{"formula": "Li2MnP4O12", "sg": "Pnma", "measured": "volume 11.62 Å³/atom (296 K, diffraction)", "xc": "r²SCAN+U", "mean atomic volume [Å³/atom]": 11.7}
{"formula": "Sr2NiSbO6", "sg": "#87", "xc": "DFT-r2SCAN", "formation energy from the elements [eV per atom]": -2.16}